Computed values

Calculations on NiAuSn6Bi2 intermetallic (P2) with PET-OMat-S (machine-learned potential) yield a bulk modulus of 48 GPa.
Calculations on ruthenium metal (Fm-3m) with r²SCAN yield a bulk modulus of 333 GPa. As measured, Ru (hcp, P63/mmc) has a bulk modulus of 320.8 GPa.
Calculations on Zr2VIr3Si3 (Amm2) with PET-OMat-S (machine-learned potential) yield a bulk modulus of 198 GPa.
With MACE-MPA-0 (machine-learned potential), we obtain for Ti3V3Al2C4 (P3m1) a bulk modulus of 199 GPa.
Calculations on ordered In0.5Al0.5Sb (P3m1) with r²SCAN yield a bulk modulus of 49 GPa.
Calculations on the tin zirconium oxide SnZrO3 (Pm-3m) with PET-OMAD-S (machine-learned potential) yield a bulk modulus of 164 GPa.
With PBE, we obtain for zinc-blende scandium mononitride a bulk modulus of 140 GPa. Measurements on ScN (Fm-3m) find a bulk modulus of 221 GPa (powder, synchrotron XRD in a diamond anvil cell to 53.9 GPa).
With PBE, we obtain for hexagonal trisodium bismuthide (P63/mmc) a bulk modulus of 18 GPa.
With PET-OMat-S (machine-learned potential), we obtain for CuZnS2 (C2/m) a bulk modulus of 63 GPa.
Calculations on MnPt3 intermetallic (Pm-3m) (on the lattice of MnNi3) with PBE yield a bulk modulus of 789 GPa.
With r²SCAN, we obtain for the nickel silver germanide Ni2AgGe (Fm-3m) (on the lattice of Ni2ZnGe) a bulk modulus of 257 GPa.
With PET-OMAD-S (machine-learned potential), we obtain for Hf3Cu4As2 (P-62m) a bulk modulus of 143 GPa.